First-principles data

[SCAN] hexagonal sodium antimonide (0001) (No. 194), d_slab = 19.1 Å: calculated Eg = 1.0 eV [experiment: Na3Sb (hexagonal, Na3As type, P63/mmc): band gap = 1.1 eV (n-type)]
[GGA-PBE] Mn2CaGe2 (100) (No. 139), d_slab = 5.9 Å: calculated Eg = 0.0 eV
[PBE0@PBE] BCT-zinc(II) oxide (100), d_slab = 11.1 Å: calculated Eg = 3.5 eV [experiment: bulk ZnO (P63mc): band gap = 3.3 eV (298 K)]
[HSE06@PBE] ordered GaP0.5As0.5 (100) (No. 31), d_slab = 5.9 Å: calculated Eg = 0.9 eV [experiment: bulk GaP0.5As0.5 (alloy, F-43m): band gap = 2.05 eV]
[LDA] NiTiGe (100) (No. 62), d_slab = 9.2 Å: calculated Eg = 0.0 eV
[PBE0@PBE] ordered GaTe0.5Se0.5 (No. 164): calculated Eg = 1.7 eV [experiment: GaTe0.5Se0.5 (alloy, monoclinic, C2/m): band gap = 1.8 eV (nanostructure, photoluminescence)]
[HSE] Nb2LiNaO6 (No. 146): calculated Eg = 5.5 eV
[r²SCAN] ilmenite-type potassium metaantimonate: calculated Eg = 3.1 eV
[LDA] tungsten dinitride (WN2) (No. 187), (11-20) slab, d_slab = 5.8 Å: calculated Eg = 0.0 eV
[r²SCAN] cubic scandium mononitride: calculated Eg = 0.3 eV [experiment: band gap = 0.9 eV]
[GGA-PBEsol] SnHfO4 (010) (No. 65), d_slab = 6.9 Å: calculated Eg = 2.4 eV
[RPBE] ordered Zr0.5Ti0.5O2 (001) (No. 4), d_slab = 10.3 Å: calculated Eg = 2.7 eV [experiment: bulk Zr0.5Ti0.5O2 (alloy, Pbcn): band gap = 3.65 eV (diffuse reflectance at room temperature)]
[PBE+D3(BJ)] PtSnSe4 (No. 10), nanosheet, 2-layer slab: calculated Eg = 0.7 eV
[HSE] antifluorite lithium sulphide (110) (No. 225), d_slab = 10.1 Å: calculated Eg = 4.4 eV
[PBEsol+D3] corundum-type indium(III) oxide (0001), d_slab = 7.2 Å: calculated Eg = 1.7 eV [experiment: bulk In2O3 (corundum (α), R-3c): optical gap = 3.7 eV]
[HSE] CsRbSnI6 (F-43m): calculated Eg = 0.7 eV
[HSE06@PBE] CaF2 (Fm-3m), (111) surface, 15.9 Å film: calculated Eg = 8.7 eV [experiment: bulk CaF2 (Fm-3m): band gap = 12.1 eV]
[HSE06@PBE] HfSi2N4 (No. 11): calculated Eg = 3.5 eV
[SCAN] ordered Ga0.5Al0.5As (100) (No. 31), d_slab = 6.0 Å: calculated Eg = 0.6 eV
[GGA-PBE] PtPdGeSi (Pmc21), (010) surface, 18.5 Å film: calculated Eg = 0.0 eV
[LDA] molybdenum sulfide selenide (MoSeS) (No. 164), nanosheet, 2-layer slab: calculated Eg = 1.2 eV [experiment: MoSeS (Janus 1H monolayer, P3m1): optical gap = 1.75 eV (monolayer, 77 K, photoluminescence)]
[HSE] MgS2 (R-3m): calculated Eg = 2.1 eV
[LDA] HP3-silicon disulfide (110), d_slab = 7.8 Å: calculated Eg = 2.2 eV
[HSE03] Hg2Mg3S2Te3 (Cm): calculated Eg = 0.2 eV